Bi2O2Se (space group I4/mmm) by MACE-MPA-0 (machine-learned potential) => shear modulus (Hill average) 18.12 GPa, Young's modulus (Hill average) 50.89 GPa, elastic constant C11 149.2 GPa, elastic constant C12 79.08 GPa, elastic constant C13 53.98 GPa, elastic constant C33 129.5 GPa [measured: Young's modulus = 59.9 GPa]
AlAs2Ga2InSb2 (space group Cm) by DFT (PBE) => lattice constant a 14.29 Å, lattice constant b 4.314 Å, lattice constant c 7.451 Å, density 4.951 g/cm³, mean distance to the nearest neighbour 2.566 Å, β of the conventional cell 99.88 °
tetragonal CoLa2O4 (space group I4/mmm), [100] axis strained uniaxially by +1% by PET-OMat-S (machine-learned potential) => energy relative to the unstrained cell 0.618 meV/atom, uniaxial stress, positive in tension 1.393 GPa
Ca3O2Se (space group I4/mmm) by DFT (PBEsol) => hole mass (harmonic mean over directions) 0.388 m_e
gray As (space group R-3m) by PBEsol+D3(BJ) (remark: doubtful: it relaxed to a cell whose proportions differ from the given one's by over 8%) => volume 20 Å³ per atom [measured: volume = 21.33 Å³/atom (78 K, diffraction)]
O2Sc2Te (space group I4/mmm) by DFT (PBE) (remark: without LO-TO splitting) => top optical phonon 538 cm⁻¹
Al4AuCu (space group Cccm) by DFT (PBE) => energy of formation -0.2 eV per atom
CdPtSe2 (space group P-3m1) by DFT (PBE) => energy of formation -0.2 eV per atom
rock-salt SnTe (space group Fm-3m), under biaxial strain of +2.25% in the (0001) plane, other dimensions fixed by DFT (PBE) => computed smallest direct gap 0.326 eV [measured: unstrained SnTe (rock salt, Fm-3m): band gap = 0.18 eV]
S3SeZr2 (space group P-3m1) by optB88-vdW (remark: doubtful: it includes the strain energy of another functional's geometry) => energy of formation -1.6 eV per atom
AuCuFe2Sb2 (space group P-4m2) by DFT (PBE) => density 9.969 g/cm³, mean distance to the nearest neighbour 2.681 Å, lattice constant a 3.706 Å, lattice constant c 7.466 Å, mean distance from the Sb site to its 5 nearest neighbours 2.743 Å
rock-salt GeSe (space group Fm-3m) by MS2 => energy of formation -0.2 eV per atom [measured: GeSe (Pnma): formation enthalpy = -50.3 kJ/mol (298.15 K, fluorine combustion calorimetry)]
Se3SnTeTi (space group P21/m) by rev-vdW-DF2 => computed band gap 0.0 eV
AuO6ScZr2 (space group Pmm2) by DFT (PBEsol) => density 6.152 g/cm³, mean distance to the nearest neighbour 2.012 Å, lattice constant a 3.994 Å, lattice constant b 8.644 Å, lattice constant c 4.068 Å, mean distance from the Sc site to its 6 nearest neighbours 2.365 Å
LaSc2AlN4 (space group I-4m2), on the lattice of InSc2AlN4 by DFT (PBE) => computed band gap 0.0 eV
Cu2Si2Th (space group P4/nmm) by PET-MAD-S 1.6 (machine-learned potential) => elastic constant C44 32.99 GPa, Poisson's ratio (Hill average) 0.340, longitudinal speed of sound in a polycrystal 4.570 km/s, transverse speed of sound in a polycrystal 2.252 km/s, elastic Debye temperature 295.8 K
B1 CSi by DFT (PBE) => longitudinal speed of sound in a polycrystal 11.29 km/s, transverse speed of sound in a polycrystal 7.027 km/s, elastic Debye temperature 1137 K [measured: CSi (3C, F-43m): Debye temperature = 1200 K; CSi (phase not stated): longitudinal speed of sound = 11.82 km/s (ceramic, 293 K, sintered), transverse speed of sound = 7640 m/s (ceramic, density 3.1 g/cm3, acoustic microscopy pulse echo)]
Sr2NiMoO6 (space group I4/m) by r2SCAN meta-GGA => lattice constant a 5.539 Å, lattice constant c 7.923 Å, density 5.819 g/cm³, mean distance to the nearest neighbour 2.068 Å, shortest distance from Sr to its first shell of neighbours 2.616 Å, longest distance from Sr to its first shell of neighbours 2.968 Å [measured: a = 5.549, c = 7.896 Å (diffraction)]
SrHfCO (space group P3m1) by SCAN => mean electron mass 0.44 electron masses
Co3NiSi8 (space group I4/mmm) by DFT (PBEsol) => volume 13 Å³ per atom
Mg2CdZnSe4 (space group P4/mmm), -1.5% biaxial strain in the (110) plane by DFT (PBEsol) (remark: doubtful) => density of states within about 0.2 eV of the Fermi level 0.113 states/eV per atom
O3W (space group P4/nmm) by DFT (PBE) => volume 14 Å³ per atom [measured: volume = 13.83 Å³/atom (diffraction)]
AsSbSeTe2 (space group Cm) by DFT (PBEsol) => density 6.351 g/cm³, mean distance to the nearest neighbour 2.836 Å, lattice constant a 19.62 Å, lattice constant b 4.066 Å, lattice constant c 7.011 Å, β of the conventional cell 96.84 °
C9Si3Sn4 (space group P3m1) by MACE-MPA-0 (machine-learned potential) (remark: without LO-TO splitting) => top optical phonon 1081 cm⁻¹